Simulation summary

HgS (P63mc), started as P63mc (form 2)
functional: GGA-PBEsol
bulk modulus: 60 GPa
measured: HgS (cinnabar, P3121): bulk modulus 19.4 GPa (powder, compressibility data)

thortveitite-type YDS, under biaxial strain of +3% in the (001) plane
functional: GGA-PBEsol
computed band gap: 4.5 eV

TeO3 (R-3c), -4.5% biaxial strain in the (0001) plane
functional: GW (G0W0 from PBE)
computed smallest direct gap: 2.831 eV

monoclinic Al₃GaPAs₃ (Cm, no. 8), -0.8% axial strain in the [010] direction
functional: PBE0@PBE
computed smallest direct gap: 2.820 eV

MgSnS2, sheet
functional: PBE+SOC
remark: doubtful: it includes the strain energy of another functional's geometry
energy of formation: -0.7 eV/atom

W3TaS4Se4 (P3m1)
functional: PBE+D3(BJ)
lattice constant a: 3.252 Å
lattice constant c: 24.82 Å
density: 8.597 g/cm³
mean distance to the nearest neighbour: 2.476 Å
shortest distance from S to its first shell of neighbours: 2.419 Å
longest distance from S to its first shell of neighbours: 2.441 Å

trigonal Sn₂Ge₅Si₅ (P3m1, no. 156), +2% axial strain in the [11-20] direction
functional: LDA
energy relative to the unstrained cell: 3.136 meV/atom
uniaxial stress, positive in tension: 2.318 GPa

monoclinic SnPI (Cm, no. 8), +3.38% shear deformation between [010] and [001]
functional: GGA-PBEsol
hole mass (harmonic mean over directions): 0.607 m_e
energy relative to the unstrained cell: 1.808 meV/atom
shear stress: 0.566 GPa